First-principles data

[LDA] rock salt calcium monosulfide: calculated band gap = 2.16 eV; vs measured: band gap 4.41 eV
[PET-OMAD-S+D3(BJ) (machine-learned potential)] wurtzite zinc telluride in P6₃mc, No. 186, +0.8% uniaxial strain along [0001]: cell volume per atom = 27.1 Å³ per atom; vs measured: unstrained ZnTe (P63mc): volume 27.59 Å³/atom (diffraction)